Simulation summary

| formula | space group | system | experiment | method | remark | result |
|---|---|---|---|---|---|---|
| As₃SbSi₂Zn₂ | C2 | - | - | r2SCAN+rVV10 | - | rigidity modulus 44 GPa; Young's modulus (Y) 111 GPa |
| LiCaZn | C2/m | - | - | time-dependent r2SCAN | - | main EELS peak energy (TDDFT) 10.7 eV |
| C₄N₆ | Cmce | - | - | DD-RSH-CAM | - | theoretical DD-RSH-CAM minimum direct gap minus fundamental gap 0.00 eV |
| HfZr2N3 | P-3m1 | - | - | anisotropic Eliashberg theory in r2SCAN | - | superconducting transition temperature from anisotropic Eliashberg theory with the r2SCAN functional 13.9 K |
| MgTe₂Zn | P4̄m2 | - | - | AMSET without the carriers' screening of phonons (r2SCAN's bands fitted to HSE06's, with spin-orbit coupling) | - | AMSET-calculated electron mobility μ_e at 600 K 122 cm²/(V s); maximum n-type power factor at 600 K (AMSET) 6.7 μW/(cm K²); n-type Seebeck coefficient S (10¹⁹ cm⁻³, 600 K, AMSET) -183 μV K⁻¹; maximum n-type thermoelectric figure of merit at 600 K for an assumed κ_L 0.23; AMSET electron mobility along the second-best axis at 600 K 128 cm²/(V s); inverse electron lifetime due to polar phonons in the impurity-free crystal at 600 K 76.0 per ps |
| TiWCu | P4/nmm | - | - | revTPSS | - | average volume per atom 14.3 Å³/atom |
| GeSe2 | I-42d | - | GeSe2 (P21/c): band gap = 2.74 eV (at an unstated temperature) | HSE06 hybrid DFT | - | theoretical electronic band gap 2.65 eV |
| Na2MgSnS4 | I-4 | - | - | r2SCAN meta-GGA | - | average volume per atom 25.6 Å³/atom |
| Sb₃Te₆Tl₂ | R3̄m | - | - | r2SCAN+rVV10 | - | magnetization M 0.00 μB per atom |
| O₇Si₂Ti₂ | C2/m | no spin | - | r2SCANh | - | formation energy per atom -3.05 eV/atom |
| Ca₃Ga₄Ni₄ | I4̄3m | - | - | r2SCAN meta-GGA | - | rigidity modulus 41 GPa; Young's modulus (Y) 106 GPa |
| N₆Sc₅Ti | C2/m | - | - | r2SCAN+DMFT at 600 K, paramagnetic, with an assumed rate for phonons | with mostly assumed scattering | DMFT-calculated specific electrical resistance at 600 K 47 μΩ·cm; Seebeck coefficient S at T = 600 K from dynamical mean-field theory -3.9 μV K⁻¹ |
| Ba2Mg6Si3 | P-62m | - | - | r2SCAN meta-GGA | - | electrical resistivity due to phonon scattering at 300 K in the direction of highest conductivity (r²SCAN plus any spin-orbit coupling correction) 61.83 μΩ·cm |
| SbTe₃(1 0 3) surface | P4/mmm | - | - | r2SCAN+rVV10 | - | E_surf 0.32 J/m^2 |
| In₂S₅Sr₂ | P3̄m1 | - | - | rev-vdW-DF2 | - | formation energy per atom -1.30 eV/atom |
| Ba2Ga3Sn | Pmm2 | (012) surface | - | r2SCAN meta-GGA | - | E_surf 0.63 J/m^2 |
| B3 beryllium monosulfide | - | temperature: 300, carriers: holes, doping: 19 | - | r2SCAN meta-GGA | - | longitudinal modulus used as AMSET input 189 GPa |
| Ge₆N₈Sr | Imm2 | - | - | DD-r2SCANH with spin-orbit coupling | - | theoretical electronic band gap 4.81 eV |
| CdMgS₄Zn₂ | I4̄2m | - | - | HSE06 hybrid DFT | - | κ_L along the highest-κ_L direction (BTE, HSE06, 300 K) 11.97 W/(m·K); increase in lattice thermal conductivity on isotopic purification at 300 K (HSE06) 3.5 % |
| magnesium metastannate (MgSnO₃) | Pbca | - | - | HSE06 with spin-orbit coupling | - | offset of the lowest direct bandgap above the fundamental bandgap (HSE06 hybrid functional with spin–orbit interaction) 0.00 eV; spin–orbit lowering of the HSE06 gap E_g 0.00 eV |
| CaO₈Zn₇ | P3m1 | - | - | HSE06 hybrid DFT | or more | minimum same-k energy spacing from the lowest conduction band to the next near the conduction band minimum in HSE06 3 eV |
| Fe₃Mn₂ | C2/c | - | - | r2SCAN+DMFT at 600 K with a fixed double counting, paramagnetic, with an assumed rate for phonons | - | DMFT-calculated specific electrical resistance at 600 K 99 μΩ·cm; Seebeck coefficient S of the paramagnetic phase at T = 600 K from DMFT -1 μV K⁻¹ |
| N₆WZr₃ | Ia3̄ | - | - | r2SCAN meta-GGA | - | formation energy per atom -1.39 eV/atom |
| CDy₃Sn | Pm3̄m | - | - | r2SCAN meta-GGA | - | bulk resistivity at room temperature 34.0 μΩ·cm |
| HP₂ | C2/m | - | - | DD-r2SCANH | - | minimum direct energy gap less the fundamental gap with the dielectric-dependent hybrid DD-r²SCANH 0.17 eV |
| Li₇Mg₂ | P3̄m1 | spin-orbit: if heavy | - | r2SCAN meta-GGA | - | electrical resistivity of a square nanowire 8 nm wide at 300 K (r2SCAN, with any SOC correction) 24.8 μΩ·cm |
| Fe₆GaO₁₈Ti₅ | P1 | - | - | r2SCAN+U | - | formation energy per atom -2.47 eV/atom |
| bismuth iridate (Bi₂Ir₂O₇) | Fd3̄m | - | band gap = 0 eV (a metal, no gap) | r2SCAN meta-GGA | - | theoretical electronic band gap 0.00 eV |
| Cd₂Se₃Zn | Imm2 | - | - | derived from AMSET without the carriers' screening of phonons (r2SCAN's bands fitted to HSE06's, with spin-orbit coupling), and from the phonons' Boltzmann equation (r2SCAN+rVV10) | - | peak n-type ZT at 900 K with the lattice thermal conductivity scaled from 300 K 0.281 |
| huntite-type yttrium gallium borate(011̄2) surface | - | - | - | r2SCAN+rVV10 | - | E_surf 1.69 J/m^2 |
| S₂SeZn₃ | Cc | - | - | r2SCANh | - | theoretical direct gap E_g^dir 3.01 eV; theoretical band gap with SOC 2.96 eV; volumetric mass density 4.56 g/cm3; E_compound − E_competing phases 6 meV atom⁻¹ |
| MgZn3O4 | P-43m | - | - | r2SCAN meta-GGA | - | average volume per atom 11.8 Å³/atom |